First-principles data

DFT (PBE) run on MgCu2Se2 in P-4m2, -0.5% uniaxial strain along [100] finished: average volume per atom = 20 A^3/atom
SCAN run on AuLi₂Tl in F-43m, No. 216 finished: average volume per atom = 17 A^3/atom [expt.: volume 17.56 Å³/atom (diffraction)]
PET-OMat-S (machine-learned potential) run on Cd4CuGaO6 in P2/m, at 3 GPa finished: average volume per atom = 12 A^3/atom
PET-OMat-S (machine-learned potential) run on CrN₃Ta₂ in P-62m, No. 189, 9 GPa finished: average volume per atom = 10 A^3/atom